DFT results

| Crystal | Symmetry | Method | V/N [Å³/atom] | experiment |
|---|---|---|---|---|
| LiGaSe2 | P-4m2 | PBEsol+D3(BJ) | 21.8 | LiGaSe2 (Pna21): volume 22.98 Å³/atom (diffraction) |
| Ti3Te2Se | R32, #155 | DFT-r2SCAN | 19.9 | - |